Calculated properties

formula & space group & case & functional & remark & ω_max(Γ) [1/cm] & experiment \\
\hline
alpha-Ti & P63/mmc & -2.4% biaxial strain in the (0001) plane, other dimensions held & DFT (PBE) & without LO-TO splitting & 202 & - \\
Zr₃Si₃N₈ & #146 & - & MACE-MPA-0+D3(BJ) (machine-learned potential) & without LO-TO splitting & 723 & - \\
Ag₆RhIr & #187 & - & PET-OMAD-S (machine-learned potential) & without LO-TO splitting & 210 & - \\
MoTa & #221 & shear strain of +3.6% between the [001] and [110] directions & EAM (force field) & without LO-TO splitting & 189 & - \\
In₂CuNi & #12 & - & PET-OMat-S (machine-learned potential) & without LO-TO splitting & 228 & - \\
Al2PAs & P-4m2 & +1.5% shear strain between [100] and [001] & DFT (PBE) & without LO-TO splitting & 404 & - \\
InBSb₂ & #156 & - & PET-OMat-S (machine-learned potential) & without LO-TO splitting & 455 & - \\
RhPtAl2 & P4/mmm & - & DFT (PBE) & without LO-TO splitting & 375 & - \\
cubic lanthanum aluminum oxide & - & +2% [110] uniaxial strain, lateral dimensions fixed & DFT (PBE) & without LO-TO splitting & 633 & - \\
MoP & P-6m2 & - & DFT (LDA) & without LO-TO splitting & 422 & highest zone-centre phonon 409 cm⁻¹ (single crystal, Raman at room temperature) \\
cesium monoxide & #166 & +3% [11̄00] uniaxial strain, lateral dimensions fixed & DFT (PBE) & without LO-TO splitting & 263 & - \\
rhodium sesquioxide & #167 & +2% isotropic strain within the (0001) plane & PET-OMat-S (machine-learned potential) & without LO-TO splitting & 574 & - \\
ZrO2 & P42/nmc & - & DFT (PBE) & without LO-TO splitting & 621 & highest zone-centre phonon 648 cm⁻¹ (tetragonal, powder, Raman spectroscopy) \\
wurtzite aluminium arsenide & #186 & - & WC & without LO-TO splitting & 358 & AlAs (zinc blende, F-43m): highest zone-centre phonon 363 cm⁻¹ (Raman) \\
hexagonal-diamond germanium & #194 & - & DFT (r2SCAN) & without LO-TO splitting & 300 & highest zone-centre phonon 299 cm⁻¹ (4-layer polytype, powder, Raman) \\
ZnScAlO4 & Imma & - & DFT (PBEsol) & without LO-TO splitting & 677 & - \\
TiScLa₂O₆ & #225 & - & MACE-MPA-0 (machine-learned potential) & without LO-TO splitting & 745 & - \\
zincblende indium(III) phosphide & #216 & -2.25% [110] uniaxial strain, lateral dimensions fixed & optB88-vdW & without LO-TO splitting & 296 & unstrained InP (zinc blende, F-43m): highest zone-centre phonon 302 cm⁻¹ (confocal micro-Raman) \\
cubic argentous oxide & - & - & DFT (PBEsol) & without LO-TO splitting & 566 & highest zone-centre phonon 540 cm⁻¹ (powder, 300 K, far-infrared absorption) \\
magnesium diiodide & #166 & -0.8% isotropic strain within the (0001) plane & PBE+D4 & without LO-TO splitting & 271 & - \\
Ir₃LaGe₂ & #191 & uniaxial strain ε = -1.5% along [11̄00] & MACE-MPA-0 (machine-learned potential) & without LO-TO splitting & 232 & - \\
PbRbI₂Br & #123 & at a pressure of 2 GPa & PET-OMAD-S (machine-learned potential) & without LO-TO splitting & 141 & - \\
Pb2ZrTiO6 & P4mm & -3% uniaxial strain along [110], other dimensions held & DFT (PBEsol) & without LO-TO splitting & 789 & - \\
TiZrBa₂O₆ & #123 & +1% (100) biaxial strain, out-of-plane dimension fixed & DFT (PBEsol) & without LO-TO splitting & 660 & - \\